{"compound": "AuTeI", "space_group": "P2₁/c, #14", "method": "BLYP", "remark": "it relaxed far from the starting structure", "volume [Å³ per atom]": 68, "observed": "volume = 32.36 Å³/atom (diffraction)"}
{"compound": "NbSe3", "space_group": "P21/m", "method": "optB86b-vdW", "bulk modulus [GPa]": 45}
{"compound": "rutile SnO₂", "space_group": "P4₂/mnm, #136", "method": "r²SCAN0", "formation energy [eV per atom]": -1.9, "observed": "formation enthalpy = -577.6 kJ/mol, or -1.995 eV/atom (298 K)"}
{"compound": "lillianite (Pb₃Bi₂S₆)", "method": "HSE06+D3", "formation energy [eV per atom]": -0.5}
{"compound": "NiSO4", "space_group": "Cmcm", "method": "HSEsol", "remark": "in its own antiferromagnetic order", "magnetic moment [μB per atom]": 0.0}
{"compound": "Cs₂CuNbSe₄", "space_group": "Fddd, #70", "method": "B3LYP", "lattice constant a [Å]": 5.928, "lattice constant b [Å]": 15.289, "lattice constant c [Å]": 26.753, "observed": "a = 5.804, b = 14.486, c = 25.418 Å (293 K, diffraction, on the paper's own axes)"}
{"compound": "CdIn₂S₄", "space_group": "Fd-3m, #227", "system": "r²SCAN-relaxed geometry", "method": "HSE06", "theoretical band gap [eV]": 2.2, "observed": "band gap = 2.3 eV (thiospinel, powder, UV-vis/NIR diffuse reflectance)"}
{"compound": "zinc-blende AlP", "method": "HSE06+D3", "remark": "of the electrons alone, at long wavelengths", "refractive index": 2.68, "birefringence": 0.000, "observed": "refractive index = 3 (zincblende, at 500 nm)"}
{"compound": "Mn2ZnAs2", "space_group": "P-3m1", "method": "PBE+D3", "formation energy [eV per atom]": 0.0}
{"compound": "TlBiTe₂", "space_group": "R-3m, #166", "method": "r²SCAN+rVV10", "lattice constant a [Å]": 4.522, "lattice constant c [Å]": 23.504, "observed": "a = 4.527 Å (X-ray diffraction)"}
{"compound": "CsCuZrS₃", "space_group": "Cmcm, #63", "method": "r²SCAN0", "theoretical least direct gap [eV]": 2.43, "observed": "band gap = 1.42 eV (diffuse reflectance)"}
{"compound": "orthorhombic Sb₂S₃", "method": "AM05", "elastic constant C33 [GPa]": 43.6, "elastic constant C44 [GPa]": 27.2, "elastic constant C66 [GPa]": 4.7}
{"compound": "BaCuTeF", "space_group": "P4/nmm", "method": "revPBE+D3", "theoretical band gap [eV]": 1.0, "observed": "band gap = 2.3 eV (298 K, bulk sample)"}
{"compound": "rock-salt RbF", "space_group": "Fm-3m, #225", "method": "PBEsol", "lattice constant a [Å]": 5.611, "observed": "a = 5.63 Å (NaCl structure, x-ray diffraction)"}
{"compound": "spinel CdCr₂Se₄", "method": "HSE06", "static dielectric constant": 11, "observed": "static permittivity = 14.2 (spinel, 295 K)"}
{"compound": "2H-WSe₂", "space_group": "P6₃/mmc, #194", "method": "HSE06+D3", "remark": "the highest of several in any direction", "LO phonon at Γ [cm⁻¹]": 327}